Al3PAs2 (I-4m2) (-0.8% biaxial strain in the (110) plane) was studied in PET-OMat-S+D3(BJ) (machine-learned potential) (remark: without LO-TO splitting), where its highest Γ-point phonon frequency equals 435 1/cm. La₄N₂S₃ (C2/c) was studied in DFT-r2SCAN (remark: without LO-TO splitting), where its highest Γ-point phonon frequency equals 539 1/cm. NiCo₃Rh₂ (C2/m) (uniaxially strained by +2% along [001]) was studied in SevenNet-l3i5 (machine-learned potential) (remark: without LO-TO splitting), where its highest Γ-point phonon frequency equals 313 1/cm. Ag2SiTe3 (P21/c) was studied in DFT-r2SCAN (remark: without LO-TO splitting), where its highest Γ-point phonon frequency equals 378 1/cm. Al₄BAs₃Sb₂ (R3m) (at 0.5 GPa) was studied in DFT-PBEsol (remark: without LO-TO splitting), where its highest Γ-point phonon frequency equals 604 1/cm. Within DFT-HSE06, WO3 (Pbcn) (-0.5% uniaxial strain along [100]) (remark: without LO-TO splitting) is found to have a highest Γ-point phonon frequency of 1111 1/cm. Zn2SnTe2Se2 (P2) was studied in PET-MAD-S 1.6 (machine-learned potential) (remark: without LO-TO splitting), where its highest Γ-point phonon frequency equals 213 1/cm. Within DFT-r2SCAN, Mg₄BeS₃Te₂ (R3m) (remark: without LO-TO splitting) is found to have a highest Γ-point phonon frequency of 516 1/cm. Within PET-OMat-S (machine-learned potential), Sc2NiAg (P4/mmm) (remark: without LO-TO splitting) is found to have a highest Γ-point phonon frequency of 236 1/cm. α-GeTe (R3m) (+1% uniaxial strain along [1-100], other dimensions held) was studied in DFT (LDA) (remark: without LO-TO splitting), where its highest Γ-point phonon frequency equals 135 1/cm. When unstrained GeTe (rhombohedral ferroelectric, R3m) is measured, the highest zone-centre phonon is 127 cm⁻¹ (Raman scattering). BeCdGe2As4 (I-4) (+2% uniaxial strain along [001]) was studied in DFT-HSE06 (remark: without LO-TO splitting), where its highest Γ-point phonon frequency equals 478 1/cm. Within HSE06+D3, PdS₂Cl₆ (P1̄) (at 3 GPa) (remark: without LO-TO splitting) is found to have a highest Γ-point phonon frequency of 536 1/cm. Within DFT-HSE06, Zn₂CdMgS₄ (P4̄2m) ((001)-plane biaxial strain: +2%, cell clamped out of plane) (remark: without LO-TO splitting) is found to have a highest Γ-point phonon frequency of 325 1/cm. Sb₂SSeTe (P2₁/m) (+2% biaxial strain parallel to (010)) was studied in r²SCAN+D3(BJ) (remark: without LO-TO splitting), where its highest Γ-point phonon frequency equals 272 1/cm. Within DFT-r2SCAN, GdB6 (Pm-3m) (remark: without LO-TO splitting) is found to have a highest Γ-point phonon frequency of 1341 1/cm. When it is measured, the highest zone-centre phonon is 1279 cm⁻¹ (A1g mode, Raman). Within HISS, GeCu₂O₄ (Fddd) (remark: without LO-TO splitting) is found to have a highest Γ-point phonon frequency of 853 1/cm. Zn₂Hg₂MgS₅ (Imm2) was studied in DFT-PBEsol (remark: without LO-TO splitting), where its highest Γ-point phonon frequency equals 376 1/cm. Ag2RuBr6 (Fm-3m) was studied in SevenNet-l3i5 (machine-learned potential) (remark: not the ground state; without LO-TO splitting), where its highest Γ-point phonon frequency equals 253 1/cm. Al2Se3 (R-3c) was studied in DFT-r2SCAN (remark: without LO-TO splitting), where its highest Γ-point phonon frequency equals 363 1/cm. Cu₄BaP₂ (Cmmm) was studied in DFT-HSE06 (remark: without LO-TO splitting), where its highest Γ-point phonon frequency equals 342 1/cm. Within DFT-r2SCAN, Al₃In₂P₃Sb₂ (R3m) (remark: without LO-TO splitting) is found to have a highest Γ-point phonon frequency of 436 1/cm. AlGaCaSe₂S₂ (P2₁) (-1.6% biaxial strain parallel to (010)) was studied in DFT-PBEsol (remark: without LO-TO splitting), where its highest Γ-point phonon frequency equals 442 1/cm. Within DFT-r2SCAN, MgBeZn2O4 (P3m1) (remark: without LO-TO splitting) is found to have a highest Γ-point phonon frequency of 936 1/cm. AuCaSrSb (F4̄3m) (+1.5% uniaxial deformation along [100], cell otherwise fixed) was studied in PET-OMAD-S (machine-learned potential) (remark: without LO-TO splitting), where its highest Γ-point phonon frequency equals 152 1/cm. Within DFT-HSE06, B2 AlRu (Pm3̄m) (+1.5% biaxial strain parallel to (110)) (remark: without LO-TO splitting) is found to have a highest Γ-point phonon frequency of 321 1/cm. rock-salt InN was studied in DFT-PBEsol (remark: without LO-TO splitting), where its highest Γ-point phonon frequency equals 274 1/cm. Experimentally, InN (F-43m) has a highest zone-centre phonon of 457 cm⁻¹ (film, Raman scattering). Within DFT-PBEsol, CuPtAg4 (C2/m) (remark: without LO-TO splitting) is found to have a highest Γ-point phonon frequency of 204 1/cm. CuNiMo (P6̄m2) was studied in DFT-HSE06 (remark: without LO-TO splitting), where its highest Γ-point phonon frequency equals 289 1/cm. SnSrSeO₆ (P312) was studied in DFT-HSE06 (remark: without LO-TO splitting), where its highest Γ-point phonon frequency equals 709 1/cm. Al₅PtRh₄ (P4/mmm) was studied in PET-MAD-S 1.6 (machine-learned potential) (remark: without LO-TO splitting), where its highest Γ-point phonon frequency equals 398 1/cm. GaCu₂AsSe₄ (I4̄2m) was studied in DFT-r2SCAN (remark: without LO-TO splitting), where its highest Γ-point phonon frequency equals 229 1/cm. Pt₂TiS₂Se₄ (P3m1) was studied in r²SCAN+D3(BJ) (remark: without LO-TO splitting), where its highest Γ-point phonon frequency equals 332 1/cm.